Simulation summary

## CdAlInTe4 (space group I-4), at 1 GPa
PBE results
calculated minimum direct band gap: 1.183 eV

## HfGeO4 (space group I-4m2)
GW (G0W0@PBE) results
calculated bandgap: 5.0 eV

## Mo<sub>4</sub>Mn<sub>2</sub>InO<sub>17</sub> (space group P-3m1)
r²SCAN results
highest spin magnetic moment among all atomic sites: 2.480 μ_B

## LiZr<sub>2</sub>S<sub>4</sub> (space group C2/m)
PBE results
formation energy per atom: -1.6 eV per atom

## La<sub>2</sub>TiRuO<sub>6</sub> (space group P4/mmm)
CHGNet 0.3.0 (machine-learned potential) results
minimum optical phonon frequency ω<sub>min</sub> at the Γ point (imaginary modes negative): -248.5 cm⁻¹

## BiInGa<sub>2</sub>O<sub>6</sub> (space group R3), +2.4% shear strain between [1-100] and [0001]
PBE results
mean nearest-neighbour distance: 2.043 Å
shortest Ga–neighbor distance in the first coordination shell: 1.972 Å
largest Ga–ligand distance in the first coordination shell: 2.141 Å

## Cu2CdSnO4 (space group C2/m), +2% biaxial strain in the (001) plane
PBEsol+U results
calculated minimum direct band gap: 0.734 eV

## C (space group Fd-3m), at 6 GPa
Tersoff (force field) results
volume per atom: 6 Å³ per atom
measured: C (Fd-3m) at ambient pressure: volume 5.67 Å³/atom (293 K, diffraction)

## Zr<sub>2</sub>Ta<sub>3</sub>N<sub>5</sub> (space group R-3m), at 20 GPa
PBEsol results
lattice parameter a: 3.086 Å
lattice constant c: 37.66 Å
calculated density: 12.76 g/cc
mean nearest-neighbour distance: 2.162 Å
average Ta-site bond length (6 nearest neighbors): 2.151 Å

## WSnSe<sub>4</sub> (space group P-6m2)
rev-vdW-DF2 results
volume per atom: 23 Å³ per atom

## SnTiMoTe<sub>6</sub> (space group Cm), +0.5% biaxial strain in the (001) plane
rev-vdW-DF2 results
largest Sn–ligand distance in the first coordination shell: 3.045 Å
(001) out-of-plane strain: -0.143 %

## high quartz (SiO<sub>2</sub>)
PBEsol results
calculated bandgap: 5.5 eV
measured: SiO2 (amorphous): band gap 8.9 eV (approximate)

## Pd6GeSi2 (space group P-62m)
LDA results
density of states within about 0.2 eV of the Fermi energy: 0.221 states/eV per atom

## cubic CsO<sub>4</sub>Cl (space group F-43m), +2.4% biaxial strain in the (111) plane
revPBE results
volume per atom: 24 Å³ per atom
measured: unstrained CsO4Cl (F-43m): volume 21.01 Å³/atom (diffraction)

## thortveitite-type Cd<sub>2</sub>As<sub>2</sub>O<sub>7</sub> (space group C2/m), -1.2% uniaxial strain along [001]
PBEsol results
lattice parameter a: 7.006 Å
b: 9.156 Å
lattice constant c: 4.847 Å
calculated density: 5.306 g/cc
mean nearest-neighbour distance: 1.800 Å
shortest Cd–neighbor distance in the first coordination shell: 2.235 Å
measured: Cd2As2O7 (C2/m): a = 6.945, b = 9.037, c = 4.853 Å (X-ray diffraction, on the paper's own axes)

## Ti<sub>2</sub>NbCo<sub>8</sub>Cu (space group Pmm2), -1% biaxial strain in the (001) plane
r²SCAN results
lattice parameter a: 4.581 Å
b: 4.586 Å
lattice constant c: 6.634 Å
calculated density: 8.624 g/cc
mean nearest-neighbour distance: 2.404 Å
shortest Co–neighbor distance in the first coordination shell: 2.261 Å

## Hf<sub>4</sub>ZrN<sub>5</sub> (space group R-3m), +1% biaxial strain in the (010) plane
r²SCAN results
density of states within about 0.2 eV of the Fermi energy: 0.301 states/eV per atom

## CoNiSi<sub>4</sub> (space group P4/mmm)
PBE results
volume per atom: 13 Å³ per atom

## KBiO<sub>2</sub> (space group R-3m)
HSE06@PBE results
calculated minimum direct band gap: 2.872 eV

## GeSb<sub>2</sub>Se<sub>4</sub>, freestanding sheet
PBEsol results
remark: doubtful: the gap is so narrow that the bands may be crossed or inverted
calculated bandgap: 0.0 eV

## wurtzite AlSb, +2.25% biaxial strain in the (0001) plane, other dimensions held
optB88-vdW results
hole effective mass (harmonic mean over directions): 0.182 m₀
energy difference ΔE with respect to the unstrained lattice: 11.17 meV per atom
⟨σ<sub>∥</sub>⟩ (tension positive): 2.510 GPa
measured: unstrained AlSb (F-43m): hole mass 0.4 m_e (mean value)

## AlGa<sub>4</sub>BN<sub>6</sub> (space group P3m1)
LDA results
electron effective mass m*: 0.28 m₀

## TlI, freestanding sheet, +1% biaxial strain in its plane
HSE06@PBE results
ionization energy: 5.9 eV

## TaW2Co2 (space group I4/mmm)
PBE results
volume per atom: 14 Å³ per atom